Simulation summary

AgAl4CoPt2 (Pmmm) / LDA (remark: doubtful: it includes the strain energy of another functional's geometry) / E_form: -0.64 eV per atom
O (P41212), external pressure of 2 GPa / LDA / net magnetic moment μ: 0.96 μB/atom
Ba2CaSSe3Sr (P1) / N12 / hole effective mass m_h* harmonically averaged over directions: 0.521 m_0
PbTiO3 (R-3c) / TASK / E_onset (α = 10 μm⁻¹): 3.422 eV / spectral reflectance at 589 nm: 20.72 % / index of refraction at 589 nm: 2.671 / k at 589 nm: 0.000 / index of refraction at 193 nm: 2.553 / k at 193 nm: 1.341; vs measured: PbTiO3 (P4mm): refractive index 2.668 (ceramic, at 633 nm, 300 K, ellipsometry)
Ga2InN5Y2 (I4mm) / PET-OMAD-S (machine-learned potential) (remark: without LO-TO splitting) / maximum zone-center phonon frequency (no LO-TO splitting): 761 cm^-1
Pb4ZnSeTe4 (Cm) / PBEsol / E_form: -0.33 eV per atom
AsCdGdO (P4/nmm), -2.4% biaxial strain in (001), no Poisson relaxation / PBEsol / net magnetic moment μ: 1.75 μB/atom
Cu2Pd7 (C2/m) / HSE06 / calculated VBM–CBM gap: 0.00 eV
Bi2O2Se (I4/mmm), +2.25% shear strain between [001] and [100] / HSE06 / calculated VBM–CBM gap: 1.14 eV
Co2Cu3 (R-3m) / PBEsol / elastic stiffness coefficient c13: 109.6 GPa / elastic stiffness coefficient c33: 340.1 GPa / elastic stiffness coefficient c44: 62.81 GPa / largest local spin magnetic moment μ_spin: 1.616 Bohr magnetons / polycrystalline Poisson's ratio ν (Hill average): 0.321 / polycrystalline longitudinal elastic wave velocity v_l: 5.641 km s⁻¹
H8Si (I-4m2), external pressure of 1 GPa / r²SCAN+D3(BJ) (remark: without LO-TO splitting) / maximum zone-center phonon frequency (no LO-TO splitting): 4375 cm^-1
As7GaIn6 (R3) / evGW0@r²SCAN / calculated VBM–CBM gap: 0.40 eV
FeIr8 (I4/mmm), +2% biaxial strain in the (001) plane / PBEsol / V/N: 14.1 Å³ per atom
BaCaO4Sn (Cmc21) / HSE06 / calculated density: 5.663 g/cm³ / mean NN distance: 2.161 Å / lattice constant a: 5.780 Å / unit-cell parameter b: 12.59 Å / cell parameter along the c axis: 5.806 Å / average of the 8 shortest interatomic distances from the Ca site: 2.710 Å
Ba2NbO6Y (Fm-3m), +2.4% biaxial strain in (001), no Poisson relaxation / r²SCAN / E_strained − E_unstrained: 17.51 meV atom⁻¹ / mean in-plane normal stress in the tension-positive convention: 7.635 GPa
C3H8ClNO4 (P21/c), external pressure of 1 GPa / SCAN+rVV10 (remark: doubtful) / hole effective mass m_h* harmonically averaged over directions: 4.060 m_0
AsGa2InP2 (Pmm2) / r²SCAN / V/N: 22.8 Å³ per atom
Bi5SiS4 (I4/m) / HISS / calculated VBM–CBM gap: 0.00 eV
AgFeO4 (I-4), +1.6% equibiaxial strain in (100) / MACE-MPA-0 (machine-learned potential) / E_strained − E_unstrained: 1.748 meV atom⁻¹ / mean in-plane normal stress in the tension-positive convention: 1.052 GPa
CaCu2O3 (Pmmn), -3% uniaxial strain parallel to [100] / PBEsol / V/N: 12.0 Å³ per atom
Co3Ni (P63/mmc), -2.4% uniaxial strain parallel to [1-100] / PBEsol / electronic density of states near the Fermi level (within about 0.2 eV): 0.674 states/eV per atom / DOS spin polarization near E_F: -54.55 % / largest local spin magnetic moment μ_spin: 1.621 Bohr magnetons / E_strained − E_unstrained: 6.345 meV atom⁻¹ / uniaxial tensile stress (negative in compression): -8.334 GPa
Hf2Sn3S4Se6 (P3m1), +0.75% biaxial strain in the (0001) plane / PET-OMat-S+D3(BJ) (machine-learned potential) / E_strained − E_unstrained: 1.100 meV atom⁻¹ / mean in-plane normal stress in the tension-positive convention: 0.941 GPa
Mg3O8Si2Sn (C2/m), -2% equibiaxial strain in (100) / GW (G0W0@HSE06) / calculated VBM–CBM gap: 4.15 eV
As4In7PSb2 (R3m) / SevenNet-l3i5 (machine-learned potential) / V/N: 31.1 Å³ per atom